Computed values

cubic TaRbO$_{3}$, same cell size and shape as KTaO$_{3}$ by DFT-LDA (remark: without LO-TO splitting) -> highest zone-center phonon 550 cm-1
BaTa2O6 (P-31m) by BLYP (remark: without LO-TO splitting) -> highest zone-center phonon 733 cm-1
PtHgS2 (P3m1) by GGA-PBEsol (remark: without LO-TO splitting) -> highest zone-center phonon 332 cm-1
D022 InPd$_{3}$ by vdW-DF2 (remark: without LO-TO splitting) -> highest zone-center phonon 162 cm-1
TiRh3 (Pm-3m), -1.5% uniaxial strain along [001] by PET-OMAD-S (machine-learned potential) (remark: without LO-TO splitting) -> highest zone-center phonon 228 cm-1
Mo$_{3}$NbTaAg (Cmm2, No. 35) by PET-MAD-S 1.6 (machine-learned potential) (remark: without LO-TO splitting) -> highest zone-center phonon 203 cm-1
CoRuZrSc (P4mm, No. 99) by GGA-PBEsol (remark: without LO-TO splitting) -> highest zone-center phonon 308 cm-1
BaSnF6 (R-3m, rhombohedral) by GGA-PBEsol (remark: without LO-TO splitting) -> highest zone-center phonon 565 cm-1
Pb2CaMoO6 (C2/m) by GGA-PBEsol (remark: without LO-TO splitting) -> highest zone-center phonon 756 cm-1
InBiBa$_{2}$S$_{5}$ (Cmc2$_{1}$, No. 36) by r²SCAN (remark: without LO-TO splitting) -> highest zone-center phonon 342 cm-1
AlB$_{3}$N$_{3}$As (Pm, No. 6) by SevenNet-l3i5 (machine-learned potential) (remark: without LO-TO splitting) -> highest zone-center phonon 941 cm-1
HfCs$_{2}$Cl$_{4}$Br$_{2}$ (C2/m, No. 12) by optB88-vdW (remark: without LO-TO splitting) -> highest zone-center phonon 302 cm-1
SnGa$_{2}$Sr$_{3}$Si (Imm2, No. 44) by PET-OMAD-S (machine-learned potential) (remark: without LO-TO splitting) -> highest zone-center phonon 277 cm-1
Al$_{2}$GaScN$_{4}$ (P3m1, No. 156), at p = 6 GPa by r²SCAN (remark: without LO-TO splitting) -> highest zone-center phonon 813 cm-1
MgP$_{2}$O$_{6}$ (P$\bar{3}$1m, No. 162) by PET-OMAD-S (machine-learned potential) (remark: without LO-TO splitting) -> highest zone-center phonon 887 cm-1
AgTiB (Cmcm, No. 63), under biaxial strain of +2.4% in the (100) plane, other dimensions fixed by r²SCAN (remark: without LO-TO splitting) -> highest zone-center phonon 775 cm-1
PbIn$_{2}$BaCl$_{6}$ (R3, No. 146) by GGA-PBEsol (remark: without LO-TO splitting) -> highest zone-center phonon 223 cm-1
AgIrTi$_{2}$ (P4/mmm, No. 123) by GGA-PBEsol (remark: without LO-TO splitting) -> highest zone-center phonon 284 cm-1
Co$_{2}$LuGe$_{2}$ (I4/mmm, No. 139), +1.5% strain applied along the [001] axis by r²SCAN (remark: without LO-TO splitting) -> highest zone-center phonon 315 cm-1
HfAu4Zn (Cmmm) by GGA-PBEsol (remark: without LO-TO splitting) -> highest zone-center phonon 157 cm-1
ScK$_{3}$Cl$_{6}$ (R$\bar{3}$, No. 148), +0.8% strain applied along the [0001] axis by r²SCAN (remark: without LO-TO splitting) -> highest zone-center phonon 286 cm-1
AlAsSiS (P3m1, No. 156) by MACE-MPA-0+D3(BJ) (machine-learned potential) (remark: without LO-TO splitting) -> highest zone-center phonon 491 cm-1
Ga$_{5}$PAsSb$_{3}$ (R3m, No. 160) by PET-OMAD-S (machine-learned potential) (remark: without LO-TO splitting) -> highest zone-center phonon 339 cm-1
SnPbTe$_{2}$ (Pmmn, No. 59) by r²SCAN (remark: without LO-TO splitting) -> highest zone-center phonon 108 cm-1 [observed: Pb0.5Sn0.5Te (alloy, cubic rocksalt, Fm-3m): highest zone-centre phonon = 41.13 cm⁻¹ (300 K, inelastic neutron scattering)]